Simulation summary

Task: estimate the PBEsol result for Cr3Si-type V3Ge (-1% [001] uniaxial strain).
Answer: volume 13.0 Å³/atom
Experiment gives unstrained V3Ge (Pm-3n) a volume of 13.65 Å³/atom (diffraction).

Q: What does PET-OMAD-S (machine-learned potential) give for WMo2 (space group Fmmm) (on the lattice of NbMo2)?
A: The lowest optical phonon at the zone centre (negative if imaginary) is 124.7 cm⁻¹.

Q: What does optB88-vdW give for Cu2HgSnSe2Te2 (space group Fmm2, No. 42) (uniaxially strained by +1% along [010], zero transverse strain)?
A: The density of states within about 0.2 eV of the Fermi level is 0.145 states/eV per atom, the energy relative to the unstrained cell is 0.670 meV/atom and the uniaxial stress, positive in tension is 0.671 GPa.

Task: estimate the HSE06+D3 result for GaSF (space group R3m, No. 160) (under 6 GPa).
Answer: volume 17.0 Å³/atom

Q: What does r²SCAN give for Cd2HgTe3 (space group Imm2)?
A: The density is 6.331 g/cm³, the mean distance to the nearest neighbour is 2.840 Å, the lattice constant a is 4.646 Å, the lattice constant b is 13.92 Å, the lattice constant c is 6.556 Å and the mean distance from the Hg site to its 4 nearest neighbours is 2.848 Å.

Task: estimate the SCAN result for RhPt (space group P4/nmm).
Answer: density of states within about 0.2 eV of the Fermi level 1.473 states/eV per atom and mean Fermi velocity 3.839 10⁵ m/s

Task: estimate the r2SCAN+D3(BJ) result for Ga2AlB2Sb5 (space group Cm).
Answer: formation energy 0.11 eV/atom

Q: What does r²SCAN give for RbO2Cl (space group Cmcm) (+1.8% shear strain between [001] and [100]) (remark: without LO-TO splitting)?
A: The highest zone-center phonon is 829 cm-1.

Task: estimate the LDA result for Nb2VMo (space group Fm-3m, No. 225).
Answer: density of states within about 0.2 eV of the Fermi level 1.270 states/eV per atom and mean Fermi velocity 4.859 10⁵ m/s

Q: What does PBEsol give for Ag2HgGeSe2Te2 (space group Fmm2) (+3% uniaxial strain along [100])?
A: The energy relative to the unstrained cell is 2.464 meV/atom and the uniaxial stress, positive in tension is 0.901 GPa.

Task: estimate the PBEsol+U result for BaSrCu2S2F2 (space group P4mm, No. 99) (remark: doubtful).
Answer: hole mass (harmonic mean over directions) 0.845 m_e

Q: What does MACE-MPA-0+D3(BJ) (machine-learned potential) give for Sn3ZnO4 (space group Amm2, No. 38) (remark: without LO-TO splitting)?
A: The highest zone-center phonon is 494 cm-1.

Task: estimate the PBEsol result for Rb4Sr4AsPBi2 (space group I4mm, No. 107) (remark: doubtful).
Answer: mean electronic relative permittivity 6.668 and long-wavelength refractive index (mean over directions) 2.582

Q: What does HSE12s give for Ag2HgGeS3Se (space group Cm, No. 8)?
A: The elastic Debye temperature is 206.4 K.

Task: estimate the GLLB-SC result for Cd3MgS2Se2 (space group P3m1).
Answer: calculated band gap 2.29 eV

Task: estimate the TPSS result for Ba4AsTe2I (space group I4/mmm) (remark: doubtful: it includes the strain energy of another functional's geometry).
Answer: formation energy -1.73 eV/atom

Task: estimate the PBEsol result for chalcostibite CuSbS2 (space group Pnma).
Answer: lowest optical phonon at the zone centre (negative if imaginary) 30.76 cm⁻¹

Task: estimate the PBEsol result for Hf2CoN (space group Cmcm, No. 63).
Answer: volume 13.5 Å³/atom

Task: estimate the r²SCAN result for Na3InP2 (space group Ibam, No. 72) (biaxially strained by -2% in the (001) plane).
Answer: energy relative to the unstrained cell 2.520 meV/atom and mean in-plane stress, positive in tension -0.804 GPa

Task: estimate the HSE12s result for CdZn4S3Te2 (space group R3m, No. 160) (under 4 GPa).
Answer: calculated band gap 1.40 eV

Task: estimate the r²SCAN result for Rb2SrOsO6 (space group Fm-3m, No. 225) (remark: without LO-TO splitting).
Answer: highest zone-center phonon 839 cm-1

Q: What does PBEsol give for HfZr3B4 (space group Cm, No. 8) (remark: without LO-TO splitting)?
A: The highest zone-center phonon is 640 cm-1.

Task: estimate the HSE06 result for Rb3Al2GaBi3H3 (space group R3, No. 146) (+2% [1-100] uniaxial strain).
Answer: volume 28.5 Å³/atom

Task: estimate the r²SCAN result for AuGa (space group Pnma, No. 62).
Answer: density 12.48 g/cm³, mean distance to the nearest neighbour 2.601 Å, lattice constant a 6.087 Å, lattice constant b 3.663 Å, lattice constant c 6.364 Å and mean distance from the Ga site to its 8 nearest neighbours 2.754 Å
Experimentally, it has a = 6.267, b = 3.421, c = 6.397 Å (diffraction, on the paper's own axes).

Task: estimate the r²SCAN result for TiPdPtIn (space group F-43m, No. 216).
Answer: density of states within about 0.2 eV of the Fermi level 0.762 states/eV per atom, mean Fermi velocity 3.369 10⁵ m/s, Drude plasma energy (mean over directions) 3.892 eV and resistivity times mean free path, ρλ (mean over directions) 12.08 10⁻¹⁶ Ω m²

Task: estimate the AM05 result for Pd7Pb (space group I4/mmm).
Answer: formation energy -0.14 eV/atom

Q: What does AK13 give for Ca2GeSiN4 (space group I-4)?
A: The electron effective mass is 2.18 m_e.

Task: estimate the vdW-DF3-opt1 result for MoSeTe (space group Pm, No. 6) (remark: doubtful).
Answer: electron effective mass 0.65 m_e

Q: What does r²SCAN give for Sr2Ca2SbBiO (space group I4mm) (+2% uniaxial strain along [001]) (remark: without LO-TO splitting)?
A: The highest zone-center phonon is 294 cm-1.

Task: estimate the PBEsol result for Ga6NP2As3 (space group P3m1, No. 156).
Answer: lowest optical phonon at the zone centre (negative if imaginary) 40.71 cm⁻¹

Q: What does HISS give for In3GaAsPSb2 (space group Cm) (-1.5% biaxial strain in the (001) plane, other dimensions held)?
A: The calculated smallest direct gap is 0.589 eV, the energy relative to the unstrained cell is 5.986 meV/atom and the mean in-plane stress, positive in tension is -2.314 GPa.

Q: What does MACE-MPA-0 (machine-learned potential) give for Ti2Pd2LiAg (space group Amm2, No. 38)?
A: The bulk modulus is 112 GPa.